Simulation summary

Rb2NiF6 (Fm-3m), +2% biaxial strain in the (001) plane
functional: PBEsol
D_calc: 3.774 g cm⁻³
average nearest-neighbor distance: 2.058 Å
minimum distance from F to its nearest neighbors: 1.789 Å
distance from F to its farthest first-shell neighbor: 1.791 Å
strain along the (001) plane normal: -1.749 %

CdSn2GeO4 (Cm), on the lattice of ZnSn2GeO4
functional: rev-vdW-DF2
average nearest-neighbor distance: 2.106 Å
average distance from the Cd site to its 2 nearest neighbors: 2.264 Å

W2CoCu (P4/mmm)
functional: PBEsol
volume per atom: 13 Å³/atom

strontium zinc oxide (SrZnO₂) (Pnma, No. 62)
functional: PBE
volume per atom: 14 Å³/atom
measured: volume 13.90 Å³/atom (diffraction)

Na₂H₂SbCl (Pm, No. 6)
functional: PET-OMat-S (machine-learned potential)
volume per atom: 23 Å³/atom

FePtPdNi intermetallic (Pmmm, No. 47), (010) in-plane biaxial strain of -3%
functional: EAM (force field)
total energy per atom referenced to zero strain: 14.67 meV per atom
average in-plane stress (σ_xx + σ_yy)/2 (tensile > 0): -6.425 GPa

spinel Sn₃N₄ (Fd-3m, No. 227)
functional: MACE-MPA-0 (machine-learned potential)
wavenumber of the lowest-lying optical phonon at the Brillouin zone centre (negative if imaginary): 95.41 1/cm

molybdenum niobium sulfide (MoNbS₄) (Cmmm, No. 65)
functional: PBEsol
electronic density of states near the Fermi level (within about 0.2 eV): 0.639 states/eV per atom

HfO2 (P42/nmc), +3% uniaxial strain along [100]
functional: optB88-vdW
total energy per atom referenced to zero strain: 6.671 meV per atom
uniaxial stress (+ tensile, − compressive): 6.337 GPa

PrFe₂GaPb intermetallic (I4mm, No. 107)
functional: LDA
remark: not the ground state; 4f moments left out
magnetic moment per atom: 0.6 μ_B/atom

lanthanum aluminum oxide (LaAlO₃) (P6₃/mmc, No. 194)
functional: SevenNet-l3i5 (machine-learned potential)
volume per atom: 14 Å³/atom
measured: LaAlO3 (Pm-3m): volume 11.08 Å³/atom (diffraction)

yttrium iodide (YI₃), free-standing 2D crystal, constrained to the BiI₃ lattice
functional: LAK
ionization potential (IP): 7.0 eV

ordered Ga₀.₇₅Al₀.₂₅N (Cm, No. 8), uniaxially strained by -1.5% along [001]
functional: HSE06@PBE
calculated electronic band gap: 3.7 eV
measured: Ga0.75Al0.25N (alloy): optical gap 4.2 eV (film, nanostructure, 10 K, approximate absorption edge, waveguide layer in GaN quantum dot heterostructure, photoluminescence excitation)

rock-salt RbF (Fm-3m, No. 225), (110) in-plane biaxial strain of -1%
functional: RPBE+D3
remark: doubtful
direction-averaged hole mass m_h (harmonic mean): 3.910 mₑ

ordered Sn₀.₅Si₀.₅O₂ (Pc, No. 7), (001) in-plane biaxial strain of +1.5%
functional: r2SCAN
volume per atom: 18 Å³/atom

titanium tin tantalum selenide (TiSnTaSe₆), free-standing 2D crystal
functional: PBEsol
electronic density of states near the Fermi level (within about 0.2 eV): 0.211 states/eV per atom

RuCrCN (R3m, No. 160), constrained to the CrMoCN lattice
functional: PBE
average nearest-neighbor distance: 1.988 Å
average distance from the Ru site to its 6 nearest neighbors: 2.199 Å

Cd₂AsCl (P3m1, No. 156)
functional: PBEsol
remark: doubtful
Hill shear modulus: 4.59 GPa
Young's modulus (Voigt–Reuss–Hill average): 13.16 GPa
C11: 57.13 GPa
C12: 53.02 GPa
C13: 20.69 GPa
C33: 30.73 GPa

cubic Laves phase Al₂Lu, (001) in-plane biaxial strain of -0.75%
functional: PBEsol
electronic density of states near the Fermi level (within about 0.2 eV): 0.588 states/eV per atom

cubic perovskite CdCsF₃ (Pm-3m, No. 221), ε_biax = -2.4% in the (001) plane, all other strains zero
functional: PBE
remark: doubtful
direction-averaged hole mass m_h (harmonic mean): 0.996 mₑ

tin platinum sulfide (SnPtS₄) (P-3m1, No. 164), ε_biax = +2% in the (0001) plane, all other strains zero
functional: r²SCAN+rVV10
remark: doubtful
direction-averaged hole mass m_h (harmonic mean): 1.105 mₑ

Si4C3Ge (P-4m2)
functional: PBE
remark: doubtful: it includes the strain energy of another functional's geometry
enthalpy of formation: 0.1 eV per atom

TaCs₂PAs (Immm, No. 71)
functional: PBEsol
remark: doubtful: it relaxed to a cell whose proportions differ from the given one's by over 8%
volume per atom: 34 Å³/atom

CuAsF₄ (Cmmm, No. 65)
functional: PBE
volume per atom: 14 Å³/atom

Ge₅Sn (I-4m2, No. 119)
functional: SCAN
electronic density of states near the Fermi level (within about 0.2 eV): 0.047 states/eV per atom

ScAlN2 (P3m1), -1.5% biaxial strain in the (0001) plane
functional: PET-OMAD-S (machine-learned potential)
volume per atom: 12 Å³/atom

chromium molybdenum oxide (CrMo₃O₁₂) (Pm, No. 6)
functional: PBE
direction-averaged hole mass m_h (harmonic mean): 1.803 mₑ

SrHfCO (R3m), -1.6% biaxial strain in the (0001) plane
functional: PET-OMat-S (machine-learned potential)
total energy per atom referenced to zero strain: 7.296 meV per atom
average in-plane stress (σ_xx + σ_yy)/2 (tensile > 0): -5.021 GPa

ordered Sn₀.₂Si₀.₈ (Cm, No. 8)
functional: PBE
a-axis length: 13.35 Å
length of lattice vector b: 4.025 Å
unit cell dimension c: 9.854 Å
D_calc: 3.325 g cm⁻³
average nearest-neighbor distance: 2.409 Å
β (conventional cell): 119.4 deg

Ag₂CuIn intermetallic (Pmn2₁, No. 31)
functional: PBE+D3
enthalpy of formation: -0.1 eV per atom

NaCl-type HfC
functional: PBEsol
B_0: 256 GPa
measured: bulk modulus 242 GPa (B1 NaCl, 298 K)

Rb5Cl4I (P4/mmm), at 1.5 GPa
functional: GW (G₀W₀@PBEsol)
calculated electronic band gap: 6.4 eV